Simulation summary

| crystal | space group | system | method | remark | result | lab value |
|---|---|---|---|---|---|---|
| SrCaSc$_2$N$_2$O$_2$ | Pm, No. 6 | - | HSE | - | calculated lowest direct band-gap energy E$_{dir}$ 3.293 eV | - |
| CaMgO$_2$ (calcium magnesium oxide) | Pmmn, No. 59 | +2.4% equibiaxial strain in (001), other strain components zero | r2SCAN+D3(BJ)-ATM | - | calculated lowest direct band-gap energy E$_{dir}$ 4.796 eV | - |
| Ga$_2$AlN$_3$ (gallium aluminum nitride) | I$\bar{4}$m2, No. 119 | (110) plane strained biaxially by -2.25% | MS2 | - | calculated lowest direct band-gap energy E$_{dir}$ 2.469 eV | Ga2AlN3 (alloy, P63mc): band gap = 4.09 eV (film, photoluminescence peak) |
| BiGaF$_6$ (bismuth gallium fluoride) | R$\bar{3}$, No. 148 | (11$\bar{2}$0) plane strained biaxially by +0.5% | HSE | - | calculated lowest direct band-gap energy E$_{dir}$ 6.676 eV; ΔE vs. the undeformed cell 0.088 meV per atom; direction-averaged in-plane stress σ$_{ip}$ (positive for tension) 0.192 GPa | - |
| Bi$_2$S$_2$Te | C2/m, No. 12 | +0.75% uniaxial deformation along [100] | r2SCAN+D3(BJ) | - | calculated lowest direct band-gap energy E$_{dir}$ 1.474 eV | - |
| CdCN$_2$ | I$\bar{4}$2d, No. 122 | constrained to the ZnCN$_2$ lattice | optB88-vdW | doubtful: a control may not isolate what it is meant to, or may not be quite as described | calculated lowest direct band-gap energy E$_{dir}$ 2.369 eV | - |
| Mg$_2$CuAlSe$_4$ (magnesium copper aluminum selenide) | I$\bar{4}$2m, No. 121 | - | DD-r2SCANH | - | calculated lowest direct band-gap energy E$_{dir}$ 3.264 eV | - |
| In$_5$P$_3$Sb$_2$ | I$\bar{4}$m2, No. 119 | - | HSE | - | calculated lowest direct band-gap energy E$_{dir}$ 0.507 eV | - |
| In$_5$AlN$_6$ (indium aluminum nitride) | P$\bar{4}$m2, No. 115 | - | TPSSh | - | calculated lowest direct band-gap energy E$_{dir}$ 0.535 eV | - |
| Ga3AlN4 | I-42m | -1.5% uniaxial strain along [001] | B1WC | - | calculated lowest direct band-gap energy E$_{dir}$ 3.520 eV | Ga3AlN4 (alloy, P63mc): band gap = 3.95 eV (film, 106 nm, 300 K, spectroscopic ellipsometry) |
| La$_2$ZnTiO$_6$ (lanthanum zinc titanium oxide) | R$\bar{3}$, No. 148 | - | HSE | - | calculated lowest direct band-gap energy E$_{dir}$ 4.937 eV | La2ZnTiO6 (P21/c): band gap = 3.9 eV (powder, diffuse reflectance) |
| Mg2SnO4 | Pbam | - | HSE | - | calculated lowest direct band-gap energy E$_{dir}$ 4.736 eV | - |
| weberite-type La$_3$TaO$_7$ | Cmcm, No. 63 | - | r2SCAN+D3(BJ)+SOC | - | calculated lowest direct band-gap energy E$_{dir}$ 4.052 eV | band gap = 4.6 eV (orthorhombic weberite) |
| RbNaMgO$_2$ (rubidium sodium magnesium oxide) | C2/c, No. 15 | (001) plane strained biaxially by +1.5% | GW (G0W0@HSE06) | - | calculated lowest direct band-gap energy E$_{dir}$ 5.342 eV | - |
| ZrSe$_3$ (zirconium selenide) | P2$_1$/m, No. 11 | +3% equibiaxial strain in (001), other strain components zero | rVV10 | - | calculated lowest direct band-gap energy E$_{dir}$ 0.838 eV | - |
| Cu$_2$GaAlSe$_4$ (copper gallium aluminum selenide) | I$\bar{4}$2m, No. 121 | - | r²SCAN | - | calculated lowest direct band-gap energy E$_{dir}$ 0.622 eV | - |
| NaO$_2$Cl | C2/c, No. 15 | +1% strain along [001], no Poisson relaxation | r²SCAN | - | calculated lowest direct band-gap energy E$_{dir}$ 2.946 eV | - |
| t-Se | - | - | HSE06+D3(BJ) | - | calculated lowest direct band-gap energy E$_{dir}$ 1.821 eV | smallest direct gap = 1.95 eV (at an unstated temperature) |
| Al$_3$BN$_4$ | P$\bar{4}$3m, No. 215 | - | HSE | - | calculated lowest direct band-gap energy E$_{dir}$ 4.644 eV | - |
| SrZnAs (strontium zinc arsenide) | C2/m, No. 12 | - | DD-PBE0 | - | calculated lowest direct band-gap energy E$_{dir}$ 1.243 eV | - |
| GaGeP | P3m1, No. 156 | applied [0001]–[11$\bar{2}$0] shear of +4.5% | HSE | - | calculated lowest direct band-gap energy E$_{dir}$ 1.460 eV; ΔE vs. the undeformed cell 6.767 meV per atom; shear stress τ 2.262 GPa | - |
| Cs$_3$K$_2$AuSb$_2$ (cesium potassium gold antimonide) | R$\bar{3}$m, No. 166 | - | r²SCAN | - | calculated lowest direct band-gap energy E$_{dir}$ 1.736 eV | - |
| Ti3Pt3Ge2C | I-4m2 | - | PBEsol0 | - | calculated lowest direct band-gap energy E$_{dir}$ 2.150 eV | - |
| K$_2$MgCdP$_2$ (potassium magnesium cadmium phosphide) | P$\bar{4}$m2, No. 115 | constrained to the K$_2$MgCdAs$_2$ lattice | rMGGAC | - | calculated lowest direct band-gap energy E$_{dir}$ 1.870 eV | - |